DFT results

As measured, Mg4Nb2O9 (P-3c1) has a static permittivity of 11 (ceramic, at microwave frequency). r2SCAN+D3 gives corundum-type Mg<sub>4</sub>Nb<sub>2</sub>O<sub>9</sub> a static relative permittivity of 12.9. Experimentally, Ag2MoO4 (Fd-3m) has a static permittivity of 8.08 (ceramic, microwave frequency, sintered at 450 °C). HSEsol gives spinel Ag<sub>2</sub>MoO<sub>4</sub> a static relative permittivity of 10.5. revPBE gives monoclinic ZrSe<sub>3</sub> [#11] a static relative permittivity of 10.0. Measurements on Bi2Mo3O12 (P21/c) find a static permittivity of 19 (ceramic, at microwave frequency). PBE+D3 predicts that α-Bi<sub>2</sub>Mo<sub>3</sub>O<sub>12</sub> (remark: D3 may have made this false; it relaxed far from the starting structure) has a static relative permittivity of 28.7. HSE06 hybrid DFT predicts that chalcopyrite CdSiAs<sub>2</sub> [#122] has a static relative permittivity of 12.9. PBE+U predicts that rutile MnF<sub>2</sub> has a static relative permittivity of 8.0. As measured, BeO (P63mc) has a static permittivity of 6.8 (99.5% BeO ceramic). r2SCAN+D3 gives α-BeO a static relative permittivity of 6.8. As measured, BeAl2O4 (Pnma) has a static permittivity of 8.93 (chrysoberyl). revPBE+D3 predicts that olivine-type BeAl<sub>2</sub>O<sub>4</sub> has a static relative permittivity of 9.0. In the lab, In2Te3 (α, F-43m) shows a static permittivity of 16. r2SCAN+D3 predicts that orthorhombic In<sub>2</sub>Te<sub>3</sub> [#44] has a static relative permittivity of 12.7. In the lab, ZnO (P63mc) shows a static permittivity of 8.75. HSE06 hybrid DFT predicts that ZnO has a static relative permittivity of 8.4. When KI (Fm-3m) is measured, the static permittivity is 4.94 (NaCl structure). revPBE predicts that cubic KI [#225] has a static relative permittivity of 7.0. Measurements on KF (Fm-3m) find a static permittivity of 5.46. r2SCAN+D3 gives KF [Fm-3m] a static relative permittivity of 5.2. In experiments on SrMoO4 (I41/a), the static permittivity is 9.49 (ceramic, microwave frequency). revPBE+D3 predicts that tetragonal SrMoO<sub>4</sub> has a static relative permittivity of 10.0. In experiments on CaWO4 (I41/a), the static permittivity is 10 (ceramic, microwave frequency). DFT-LDA predicts that tetragonal CaWO<sub>4</sub> [#88] has a static relative permittivity of 12.1. In experiments on BaO2 (I4/mmm), the static permittivity is 10.7 (C11, at 2 MHz). revPBE predicts that CaC2-type BaO<sub>2</sub> has a static relative permittivity of 23.1. Experimentally, TeO2 (P41212) has a static permittivity of 23.4 (single crystal, 298 K). r2SCAN meta-GGA predicts that paratellurite (TeO<sub>2</sub>) has a static relative permittivity of 20.7. Experiment gives Na3AlF6 (P21/c) a static permittivity of 8.1 (cryolite). r2SCANh predicts that monoclinic Na<sub>3</sub>AlF<sub>6</sub> [#14] has a static relative permittivity of 6.0. As measured, MgTa2O6 (P42/mnm) has a static permittivity of 30.3 (ceramic, microwave frequency). B3LYP gives trirutile MgTa<sub>2</sub>O<sub>6</sub> a static relative permittivity of 33.0. Experimentally, Mn4Nb2O9 (P-3c1) has a static permittivity of 16 (at microwave frequency). HSE06+D3 gives trigonal Mn<sub>4</sub>Nb<sub>2</sub>O<sub>9</sub> [#165] (remark: D3 may have made this false) a static relative permittivity of 17.4. revPBE+D3 gives rutile ZnF<sub>2</sub> a static relative permittivity of 8.5. Experiment gives Ag6Mo10O33 (P-1) a static permittivity of 14 (ceramic, microwave frequency, sintered at 500 °C). DFT (PBE) predicts that Ag6Mo10O33 [P-1] (remark: it relaxed far from the starting structure) has a static relative permittivity of 17.1. In experiments on BaTi5O11 (P21/c), the static permittivity is 42 (monoclinic, ceramic, microwave frequency). HSE06 hybrid DFT gives BaTi5O11 [P21/c] a static relative permittivity of 49.7. In experiments on Mg3(BO3)2 (Pnnm), the static permittivity is 7.2 (powder, microwave dielectric measurement). HSE06+D3 predicts that kotoite (Mg<sub>3</sub>(BO<sub>3</sub>)<sub>2</sub>) has a static relative permittivity of 6.9. In the lab, Y3Al5O12 (Ia-3d) shows a static permittivity of 10.6 (300 K, whispering-gallery modes). r2SCANh gives yttrium aluminum garnet (Y<sub>3</sub>Al<sub>5</sub>O<sub>12</sub>) a static relative permittivity of 10.8.